Pb₂GeSi₅ (Cm, monoclinic) was studied in PBE (remark: without LO-TO splitting), where its maximum zone-center phonon frequency (no LO-TO splitting) equals 407 cm-1.
Within PBEsol, W₂TiGeSi₅ (I4mm, tetragonal) ((001)-plane biaxial strain: +2%) is found to have an a of 3.270 Å, a c of 23.91 Å, a ρ of 8.165 g/cc, a nearest-neighbor distance averaged over all atoms of 2.619 Å, a shortest bond length from Si to its first coordination sphere of 2.595 Å and a d_max from Si to its first coordination shell of 2.771 Å.
ZrPtSe₄ (P2/c, monoclinic) ((100)-plane biaxial strain: -0.5%) was studied in PBE+D3(BJ), where its lowest Γ-point phonon frequency excluding acoustic modes (imaginary reported as negative) equals -59.92 cm-1.
Within LDA, Mg₃FeTe₄ (P4̄m2, tetragonal) (+3.6% biaxial strain parallel to (110), zero out-of-plane strain) is found to have a calculated band-gap energy of 0.0 eV.
Within PBEsol+D3(BJ), LaSO (Cmce, orthorhombic) (under uniaxial strain of -0.75% in the [100] direction) (remark: doubtful) is found to have an orientationally averaged effective hole mass (harmonic average) of 0.909 m_0.
Within RPBE+D3, lithium fluoride ((001)-plane biaxial strain: +0.5%) is found to have a volume of 8 Å³ per atom. Experimentally, unstrained LiF (Fm-3m) has a volume of 8.17 Å³/atom (diffraction).
magnesium germanium nitride (P6̄m2, hexagonal) was studied in LDA, where its formation energy equals 0.5 eV/atom.
bismuth oxyselenide (I4/mmm, tetragonal) was studied in PET-OMAD-S (machine-learned potential), where its lowest Γ-point phonon frequency excluding acoustic modes (imaginary reported as negative) equals 40.47 cm-1.
Within PBEsol, LuTaO4 (Cmmm) (on the lattice of ScTaO4) is found to have a nearest-neighbor distance averaged over all atoms of 1.978 Å and a mean Lu-site bond distance (CN = 6) of 2.120 Å.
beta-sodium disulfide was studied in PET-MAD-S 1.6 (machine-learned potential), where its volume equals 22 Å³ per atom. Experiment gives NaS (R-3m) a volume of 26.23 Å³/atom (diffraction).
Within PBE, rhombohedral AgBiSe2 (R-3m) (+1.6% biaxial strain in the (10-10) plane, other dimensions held) is found to have a nearest-neighbor distance averaged over all atoms of 2.923 Å, a shortest bond length from Se to its first coordination sphere of 2.898 Å and a d_max from Se to its first coordination shell of 3.006 Å.
PdCrO2 (C2/m) was studied in LDA, where its density of states within about 0.4 eV of the Fermi energy equals 0.350 states/eV per atom and its largest local spin magnetic moment μ_spin equals 1.988 μ_B. Measurements on PdCrO2 (R-3m) find an ordered moment of 2.2 μB (for Cr, at 2 K, by neutron diffraction, on a single crystal).
Within WC, TiIn (P4/mmm, tetragonal) is found to have a lowest Γ-point phonon frequency excluding acoustic modes (imaginary reported as negative) of 172.2 cm-1.
manganese(II) bromide (C2/m, monoclinic) (under 4.5 GPa pressure) was studied in WC, where its largest local spin magnetic moment μ_spin equals 4.226 μ_B. Measurements on MnBr2 (CdI2 type, P-3m1) at ambient pressure find an ordered moment of 5 μB (for Mn).
Within PBE+D3(BJ), NaI₃ (I4/mmm, tetragonal) is found to have a ρ of 4.476 g/cc, a nearest-neighbor distance averaged over all atoms of 3.167 Å, an a of 4.478 Å, a c of 14.94 Å and a mean Na-site bond distance (CN = 4) of 3.167 Å.
Within LDA, B2 ZrRu (Pm3̄m, cubic) is found to have a volume of 17 Å³ per atom. In experiments on it, the volume is 17.21 Å³/atom (diffraction).